First-principles data

Ce3B2N4 (Immm) | r2SCAN | electronic DOS at the Fermi energy 0.63 per eV per atom
NbZrCrO$_{6}$ (P4$_{2}$nm) | r²SCAN+U | energy above the convex hull 40 meV atom⁻¹ | mass per unit volume 5.31 g/cm^3
YCs$_{3}$F$_{6}$ (I4/mmm) | r2SCAN | hydrostatic pressure coefficient of the energy gap 15.8 meV/GPa | calculated slope of E$_{g}$ versus the natural logarithm of volume -0.29 eV | calculated change in the smallest direct energy gap per unit volumetric strain -0.21 eV | inverse volume compressibility 18.2 GPa
Np$_{2}$PaNa$_{3}$Te$_{6}$ (C2/m) | r²SCAN+rVV10 | resistivity–mean free path product along the worst axis 165 ×10⁻¹⁶ Ω m² | transport spin polarisation 100 %
Al$_{3}$AuCa$_{3}$Si$_{2}$ (P$\bar{6}$2m) | r2SCAN | real part of the relative permittivity at 633 nm 13 | imaginary part of the dielectric function at 633 nm 28
V$_{3}$K$_{6}$Cl$_{14}$ (P3) | r²SCAN+U+rVV10 shifted to the HSE06 gap | refractive index extrapolated to infinite wavelength 1.70 | optical permittivity ε$_{opt}$ 2.88 | 589 nm refractive index 1.70 | static electronic birefringence 0.020 | 589 nm birefringence 0.001 | optical absorption edge at 1 μm⁻¹ (direct transitions only) 1.40 eV
C$_{16}$H$_{12}$Br$_{2}$CuN$_{8}$ (P$\bar{1}$) | r²SCAN+rVV10 | atomic volume 11.2 Å³ per atom [expt.: volume 11.72 Å³/atom (293 K, diffraction)]
Cu$_{2}$YErO$_{4}$ (P$\bar{3}$m1) | r²SCAN shifted to the HSE06 gap | refractive index extrapolated to infinite wavelength 2.06 | optical permittivity ε$_{opt}$ 4.24 | 589 nm refractive index 2.14 | static electronic birefringence 0.147 | 589 nm birefringence 0.189 | V-number 17
LiAgMnCl6 (P-31c) | r²SCAN+U shifted to the HSE06 gap | calculated onset energy in excess of the band gap E$_{g}$ 0.06 eV | optical absorption edge at 10 μm⁻¹ (direct transitions only) 1.12 eV | direct-transition absorption coefficient α(589 nm) 19 per μm | ideal solar conversion efficiency of a 0.5 micron thick PV cell without phonon-assisted absorption 28.8 %
AlHf$_{2}$ (P6$_{3}$/mmc) | r2SCAN | Fermi-level density of states g(E$_{F}$) in the presence of SOC 0.78 per eV per atom | cohesive energy with SOC 5.52 eV atom⁻¹
RuMnCrSb (F$\bar{4}$3m) | r2SCAN | position of the reflectivity dip 420 nm | reflectivity at the bottom of the spectral dip 43 %
GaIrCoSc (F$\bar{4}$3m) | r2SCAN | calculated VBM–CBM gap 0.00 eV